DFT results

At the HSEsol level, mixed-valence perovskite CsAuCl3 shows a theoretical direct band gap of 1.58 eV, a bandgap calculated with spin–orbit coupling (SOC) of 1.50 eV, a ρ of 4.84 g/cm^3 and a ΔE vs. competing phases of -11 meV per atom.

At the HSE06 hybrid DFT level, double perovskite Ba2ScSbO6 shows a theoretical direct band gap of 5.40 eV. In the lab, Ba2ScSbO6 (Fm-3m) shows a band gap of 4.2 eV (powder, diffuse reflectance).

At the r²SCAN+rVV10 level, monoclinic PtI3Br in Cc shows a theoretical direct band gap of 0.60 eV.

According to HSE06 hybrid DFT, hexagonal CsAu3Te2 in P6_3/mmc has a theoretical direct band gap of 1.80 eV.

At the HSE06 hybrid DFT level, RbGdO2 in R-3m shows a theoretical direct band gap of 5.01 eV and a ρ of 6.42 g/cm^3.

At the r²SCANh level, tetragonal Mg2SiS4 in I-42m shows a theoretical direct band gap of 5.07 eV, a ρ of 2.07 g/cm^3 and a ΔE vs. competing phases of 53 meV per atom.

At the HSE06 hybrid DFT level, hexagonal Ra2MgUO6 in P6_3mc shows a theoretical direct band gap of 4.06 eV.

At the HSE06 hybrid DFT level, orthorhombic LaAuO2 in Cmcm shows a theoretical direct band gap of 2.63 eV.

At the HSE06 hybrid DFT level, tetragonal K2TeI4 in P4/mmm shows a theoretical direct band gap of 1.68 eV.

At the HSE06 hybrid DFT level, BaGeO2(OH)2 in Fdd2 shows a theoretical direct band gap of 5.77 eV.

At the HSE06 hybrid DFT level, orthorhombic Ba4O(IO6)(OH) in Amm2 shows a theoretical direct band gap of 2.82 eV.

According to HSE06 hybrid DFT, orthorhombic Cs2MgSi4 in I222 has a theoretical direct band gap of 2.13 eV.

According to HSE06 hybrid DFT, monoclinic LuMoBO6 in P2_1 has a theoretical direct band gap of 4.44 eV.

At the HSE06 hybrid DFT level, elpasolite cesium sodium indium chloride shows a theoretical direct band gap of 4.51 eV. In the lab, Cs2NaInCl6 (Fm-3m) shows an optical gap of 4.9 eV (powder, UV-vis absorption).

According to HSE06 hybrid DFT, orthorhombic Th2ONTe2 in Immm has a theoretical direct band gap of 0.55 eV.

According to HSE06 hybrid DFT, tetragonal Hg2CdZnTe4 in I-42m has a theoretical direct band gap of 0.84 eV.